Simulation summary

With GFN1-xTB (tight binding), we obtain for C6 Si5 Zr1 [#156] a volume per atom of 12.2 Å^3/atom.
With GGA-PBEsol, we obtain for Ge2 Ti1 Zr1 [#59] a volume per atom of 17.2 Å^3/atom.
With SevenNet-l3i5 (machine-learned potential), we obtain for Pd3Ag3Sn2 [Pmm2] a volume per atom of 17.7 Å^3/atom.
With PET-MAD-S 1.6 (machine-learned potential), we obtain for B1 In2 Sb3 [#44] (uniaxially strained by -2.4% along [001]) a volume per atom of 28.0 Å^3/atom.
Calculations on As1 Br2 Cs1 Sn2 [#187] with SevenNet-l3i5 (machine-learned potential) yield a volume per atom of 35.5 Å^3/atom.
With MACE-MPA-0 (machine-learned potential), we obtain for AlB2-type scandium diboride (uniaxially strained by -1.5% along [1-100]) a volume per atom of 9.9 Å^3/atom. In experiments on unstrained ScB2 (P6/mmm), the volume is 10.08 Å³/atom (diffraction).
With GGA-PBE, we obtain for C4 Si2 Ta3 Ti3 [#156] (+0.8% biaxial strain parallel to (0001)) a volume per atom of 12.7 Å^3/atom.
Calculations on B1 In1 P2 [#115] with revTPSS yield a volume per atom of 17.8 Å^3/atom.
Calculations on GaSb [I-4m2] with PET-MAD-S 1.6 (machine-learned potential) yield a volume per atom of 23.4 Å^3/atom.
Calculations on Ni1 Pt1 Si4 Ti2 [#6] (-0.5% biaxial strain parallel to (010)) with GGA-PBE yield a volume per atom of 14.5 Å^3/atom.
With CHGNet 0.3.0 (machine-learned potential), we obtain for cubic gallium nitride (+1.2% biaxial strain parallel to (001)) a volume per atom of 11.7 Å^3/atom. Experiment gives unstrained GaN (P63mc) a volume of 11.52 Å³/atom (diffraction).
With PET-MAD-S 1.6 (machine-learned potential), we obtain for BaSrHfSnO6 [P42/mmc] (-3% biaxial strain in the (001) plane) a volume per atom of 13.4 Å^3/atom.
With GGA-PBEsol, we obtain for CO2 [C2] (-3% biaxial strain in the (001) plane) a volume per atom of 8.9 Å^3/atom. Measurements on unstrained CO2 (Pa-3) find a volume of 14.82 Å³/atom (150 K, diffraction).
With GGA-PBEsol, we obtain for Fe (iron) [#139] (uniaxially strained by +2.4% along [001]) a volume per atom of 10.4 Å^3/atom. Experiment gives unstrained Fe (Im-3m) a volume of 11.73 Å³/atom (diffraction).
Calculations on Eu1 Ga2 S2 Se2 [#6] (-1.5% biaxial strain parallel to (001)) with GGA-PBE yield a volume per atom of 24.7 Å^3/atom.
Calculations on Au1 Th1 [#63] with MACE-MPA-0 (machine-learned potential) yield a volume per atom of 26.4 Å^3/atom.
With MACE-MPA-0+D3(BJ) (machine-learned potential), we obtain for ZnO (zinc oxide) [#194] a volume per atom of 13.8 Å^3/atom. In the lab, ZnO (P63mc) shows a volume of 11.80 Å³/atom (diffraction).
Calculations on Bi2SbTe3 [P-3m1] (-1.6% biaxial strain in the (0001) plane) with r²SCAN yield a volume per atom of 32.7 Å^3/atom.
With MACE-MPA-0 (machine-learned potential), we obtain for AgAl3 [Pm-3m] a volume per atom of 16.7 Å^3/atom.
With r²SCAN+D3(BJ), we obtain for Mo4Se5S3 [Cm] (-0.5% uniaxial strain along [010]) a volume per atom of 19.5 Å^3/atom.
With GGA-PBE, we obtain for ideal beta-cristobalite silica a volume per atom of 17.3 Å^3/atom. Experimentally, it has a volume of 15.04 Å³/atom (diffraction).
With PET-MAD-S 1.6 (machine-learned potential), we obtain for Ni2GeSi [Pmn21] (+1.5% biaxial strain in the (001) plane) a volume per atom of 12.7 Å^3/atom.
Calculations on Al2 P1 Sb1 [#123] (under an applied pressure of 3 GPa) with GGA-PBE yield a volume per atom of 19.6 Å^3/atom.
Calculations on Au1 In4 [#139] with GGA-PBE yield a volume per atom of 25.1 Å^3/atom.
With PBE+D3, we obtain for Pb1 Te2 Zn1 [#156] a volume per atom of 36.1 Å^3/atom.
Calculations on MgCdCu2O4 [P4mm] (at 2.5 GPa) with rev-vdW-DF2 yield a volume per atom of 12.3 Å^3/atom.
With PET-MAD-S 1.6 (machine-learned potential), we obtain for As1 In2 Sb1 [#156] a volume per atom of 31.6 Å^3/atom.
Calculations on Ni2AsBr [P-4m2] (+2.4% uniaxial strain along [100]) with WC yield a volume per atom of 18.0 Å^3/atom.
Calculations on Ba2 Ge3 O12 Zr2 [#148] with rigid-ion Morse (force field) yield a volume per atom of 12.5 Å^3/atom.
Calculations on fcc indium with PET-OMat-S (machine-learned potential) yield a volume per atom of 27.5 Å^3/atom. In the lab, In (I4/mmm) shows a volume of 26.14 Å³/atom (diffraction).
Calculations on N2 O1 Ti2 [#9] (-3.6% biaxial strain parallel to (001)) with GGA-PBE yield a volume per atom of 10.2 Å^3/atom.
With PET-MAD-S 1.6 (machine-learned potential), we obtain for wurtzite magnesium telluride (-1.5% biaxial strain parallel to (10-10)) a volume per atom of 33.3 Å^3/atom. Experiment gives unstrained MgTe (P63mc) a volume of 32.42 Å³/atom (diffraction).